Computed values

Compound & Space group & System & Theory & Remark & Result & observed \\
\hline
layered hexagonal (held flat) GaN with Be on 12.5% of the cation sites and Hf on 12.5% of the cation sites & - & stress-free, one quasi-random Ga36Be6Hf6N48 cell & DFT (LDA) & not checked against measurements & a-axis lattice parameter 3.284 angstrom; lattice constant c 4.671 angstrom & - \\
rock salt AlN with As on 2.08% of the anion sites & - & Al$_{48}$N$_{47}$As supercell, zero stress & DFT-PBEsol & not checked against measurements & a-axis lattice parameter 4.078 angstrom & - \\
zb-AlN:Be,Ge with Be on 16.7% and Ge on 16.7% of cation sites & - & 0 GPa, Al$_{32}$Be$_8$Ge$_8$N$_{48}$ quasirandom supercell, single configuration & DFT (r2SCAN) & not checked against measurements & a-axis lattice parameter 4.322 angstrom & - \\
zb-GaN:Mg,Ge with Mg on 4.17% and Ge on 4.17% of cation sites & - & 0 GPa, Ga$_{44}$Mg$_2$Ge$_2$N$_{48}$ quasirandom supercell, single configuration & DFT-PBEsol & not checked against measurements & a-axis lattice parameter 4.504 angstrom & - \\
HfO$_2$:Tb (Pca2₁, 18.8% cation-site substitution, 4.69% of O sites vacant for charge balance) & - & 0 GPa, Hf$_{26}$Tb$_6$O$_{61}$ quasirandom supercell, single configuration & r2SCAN+rVV10 & not checked against measurements; the polar phase is strongly distorted & a-axis lattice parameter 5.223 angstrom; b-axis length 5.122 angstrom; lattice constant c 5.109 angstrom & - \\
MgO:Be (rock salt, 4 Be_Mg in 16 f.u.) & - & one quasi-random cell, (001) film clamped to the lattice of NbN, space group P1, pseudocubic axes a ≤ b & DFT (LDA) & not checked against measurements; the rock-salt cell is far from its ideal form; the film keeps a shear from its dopants' order & cell length a 4.348 angstrom; cell length b 4.350 angstrom; lattice parameter c 3.891 angstrom & - \\
anatase-phase TiO$_2$ in which 1 In and 1 V replace Ti atoms in a cell of 16 formula units & - & space group P1, fully optimized lattice, most stable atomic arrangement found, axes referred to ideal anatase with a ≤ b & DFT (LDA) & not checked against measurements & cell length a 3.747 angstrom; cell length b 3.755 angstrom; lattice parameter c 9.570 angstrom; cell volume per formula unit 33.67 Å3; largest cell-angle deviation Δθ$_{max}$ from 90° 0.4 degrees & - \\
Al,Gd-codoped polar orthorhombic (Pca2_1) HfO$_2$ with Al on 6.25% and Gd on 6.25% of the cation sites and compensating vacancies on 3.12% of the O sites & - & 0 GPa, Hf$_{28}$Al$_2$Gd$_2$O$_{62}$ quasirandom supercell, single configuration & DFT (r2SCAN) & not checked against measurements; the polar phase is strongly distorted & a-axis lattice parameter 5.222 angstrom; b-axis length 5.067 angstrom; lattice constant c 5.070 angstrom & - \\
coherent periodic TiO$_2$/SiO$_2$ multilayer in the anatase structure with (001)-oriented layers & - & 2/1 cation-layer repeat, stress σ = 0, SG C2/c, ideal anatase axes, a ≤ b & DFT (LDA) & not checked against measurements & cell length a 3.574 angstrom; cell length b 3.574 angstrom; lattice parameter c 9.498 angstrom; cell volume per formula unit 30.27 Å3; largest cell-angle deviation Δθ$_{max}$ from 90° 2.4 degrees & - \\
zinc blende AlN with Sr on 12.5% of the cation sites and Ge on 12.5% of the cation sites & - & stress-free, one quasi-random Al36Sr6Ge6N48 cell & DFT-PBEsol & not checked against measurements & a-axis lattice parameter 4.520 angstrom & - \\
a (110) superlattice of perovskite SrTiO3 and CaTiO3 & - & 1 and 3 cation planes in turn, stress-free, space group Pcc2, pseudocubic axes a ≤ b & r2SCAN+rVV10 & not checked against measurements & cell length a 3.825 angstrom; cell length b 3.825 angstrom; lattice parameter c 3.874 angstrom; cell volume per formula unit 56.69 Å3; average cation–anion–cation bond angle between linked octahedra 157.6 degrees; largest cell-angle deviation Δθ$_{max}$ from 90° 0.1 degrees & - \\
zinc blende Al0.67Sc0.33N with Ca on 8.33% of the cation sites and Si on 8.33% of the cation sites & - & stress-free, one quasi-random Al24Sc16Si4Ca4N48 cell & DFT (LDA) & not checked against measurements & a-axis lattice parameter 4.541 angstrom & - \\
layered hexagonal (held flat) GaN with Zn on 8.33% of the cation sites and Si on 8.33% of the cation sites & - & clamped to the wurtzite phase's (0001) plane at +2% biaxial strain, one quasi-random Ga40Zn4Si4N48 cell & r2SCAN+rVV10 & not checked against measurements & a-axis lattice parameter 3.225 angstrom; lattice constant c 4.815 angstrom & - \\
zb-AlN:B,Gd with B on 4.17% and Gd on 4.17% of cation sites & - & 0 GPa, Al$_{44}$B$_2$Gd$_2$N$_{48}$ quasirandom supercell, single configuration & DFT (LDA) & not checked against measurements & a-axis lattice parameter 4.350 angstrom & - \\
In/Y co-doped rocksalt AlN with 8.33% In and 8.33% Y on the cation sites & - & 0 GPa, Al$_{40}$In$_4$Y$_4$N$_{48}$ quasirandom supercell, single configuration & r2SCAN+rVV10 & not checked against measurements & a-axis lattice parameter 4.193 angstrom & - \\
Sc-substituted wurtzite ZnO (cation-site fraction 8.33%) with compensating cation vacancies (cation-site fraction 4.17%) & - & 0 GPa, Zn$_{42}$Sc$_4$O$_{48}$ quasirandom supercell, single configuration & DFT (r2SCAN) & - & a-axis lattice parameter 3.275 angstrom; lattice constant c 5.139 angstrom & - \\
wurtzite GaN with Ca on 16.7% of the cation sites and Zr on 16.7% of the cation sites & - & (0001) film at +2% biaxial strain, one quasi-random Ga32Ca8Zr8N48 cell & DFT (LDA) & not checked against measurements & a-axis lattice parameter 3.392 angstrom; lattice constant c 5.122 angstrom & - \\
Na/In co-substituted ZnO in the layered hexagonal phase, kept flat, with cation-site fractions of 16.7% and 16.7%, respectively & - & 0 GPa, Zn$_{32}$Na$_8$In$_8$O$_{48}$ quasirandom supercell, single configuration & DFT (r2SCAN) & not checked against measurements & a-axis lattice parameter 3.550 angstrom; lattice constant c 4.491 angstrom & - \\
rutile-type TiO$_2$ with 2 substitutional In on the Ti sublattice and 1 vacancy on the O sublattice per 16-formula-unit cell & - & lowest in energy of the arrangements tried, relaxed to σ$_{ij}$ = 0, P1 space group, indexed on the ideal rutile cell with a ≤ b & DFT-PBEsol & not checked against measurements; the rutile cell can't hold a distortion that may lower it & cell length a 4.635 angstrom; cell length b 4.649 angstrom; lattice parameter c 3.001 angstrom; cell volume per formula unit 32.31 Å3; largest cell-angle deviation Δθ$_{max}$ from 90° 2.0 degrees & - \\
polar orthorhombic (Pca21) Hf0.5Zr0.5O2 with Sr on 6.25% of the cation sites and W on 6.25% of the cation sites & - & stress-free, one quasi-random Hf14Zr14Sr2W2O64 cell & r2SCAN+rVV10 & not checked against measurements & a-axis lattice parameter 5.266 angstrom; b-axis length 5.071 angstrom; lattice constant c 5.094 angstrom & - \\
zb-Al$_{0.67}$Sc$_{0.33}$N:Zn,Si with Zn on 8.33% and Si on 8.33% of cation sites & - & 0 GPa, Al$_{24}$Sc$_{16}$Si$_4$Zn$_4$N$_{48}$ quasirandom supercell, single configuration & DFT-PBEsol & not checked against measurements & a-axis lattice parameter 4.529 angstrom & - \\
cubic Al-Sc compound Al$_3$Sc & Pm-3m, cubic & L1_2 structure, at a hydrostatic pressure of 4 GPa & DFT-PBEsol & - & a-axis length 4.019 angstrom & Al3Sc (L12 ordered cubic, Pm-3m) at ambient pressure: a = 4.103 Å (300 K) \\
cation-codoped polar orthorhombic HfO$_2$ containing Mg (6.25% of cation sites) and Mo (6.25% of cation sites) & - & 0 GPa, Hf$_{28}$Mg$_2$Mo$_2$O$_{64}$ quasirandom supercell, single configuration & DFT (LDA) & not checked against measurements & a-axis lattice parameter 5.172 angstrom; b-axis length 4.956 angstrom; lattice constant c 4.986 angstrom & - \\
Zn/Si co-substituted AlN in the layered hexagonal phase, kept flat, with cation-site fractions of 16.7% and 16.7%, respectively & - & in-plane cell vectors of the wurtzite phase's (0001) plane scaled by +2% biaxial strain, one special quasi-random Al$_{32}$Zn$_8$Si$_8$N$_{48}$ cell & DFT-PBEsol & not checked against measurements & a-axis lattice parameter 3.167 angstrom; lattice constant c 4.417 angstrom & - \\